DFT results

Calculations on Hf4CrN5 (space group I4/m) (-3% biaxial strain in the (001) plane) with GGA-PBEsol yield a volume per atom of 10 Å3/atom. Calculations on WMo (space group R-3m) with GGA-PBE yield a volume per atom of 16 Å3/atom. Calculations on monoclinic InSe with PET-OMat-S+D3(BJ) (machine-learned potential) yield a volume per atom of 25 Å3/atom. Calculations on rhombohedral In$_2$GaAlO$_6$ (space group No. 146) with LDA (remark: doubtful) yield a directionally averaged hole effective mass (harmonic mean) of 1.769 m0. With PET-OMat-S (machine-learned potential), we obtain for orthorhombic MgCdZn$_2$O$_4$ (space group No. 38) (+1.6% uniaxial strain along [010], other dimensions held) a strain energy per atom of 1.579 meV/atom and an axial stress under uniaxial loading (tensile positive) of 2.224 GPa. Calculations on tetragonal K$_2$TaNbO$_6$ (space group No. 99) (+2% biaxial strain in the (001) plane, other dimensions held) with GGA-PBE yield a mean nearest-neighbour (NN) spacing of 2.141 Å, a minimum first-shell distance around Nb of 1.875 Å and a maximum first-shell bond length around niobium of 2.233 Å. Calculations on hexagonal InP (space group No. 186) (on the lattice of InAs) with SevenNet-0 (machine-learned potential) yield a minimum optical phonon frequency ω$_{min}$ at the Γ point (imaginary modes negative) of 58.07 cm^-1. Calculations on monoclinic TaMoO$_4$ (space group No. 6) with LDA (remark: doubtful: it includes the strain energy of another functional's geometry) yield a formation energy per atom of -2.5 eV per atom. With LDA, we obtain for rhombohedral BiSb$_3$Se$_6$ (space group No. 160) a volume per atom of 26 Å3/atom. Calculations on beta-InGaO$_3$ (+1.6% biaxial strain in the (001) plane) with PET-OMAD-S (machine-learned potential) yield a volume per atom of 13 Å3/atom. In experiments on unstrained InGaO3 (P63/mmc), the volume is 11.42 Å³/atom (diffraction). Calculations on orthorhombic HfVCo$_7$ (space group No. 67) with GGA-PBE yield a volume per atom of 12 Å3/atom. Calculations on Ta2Cl (space group C2/m) with PW91 yield a volume per atom of 18 Å3/atom.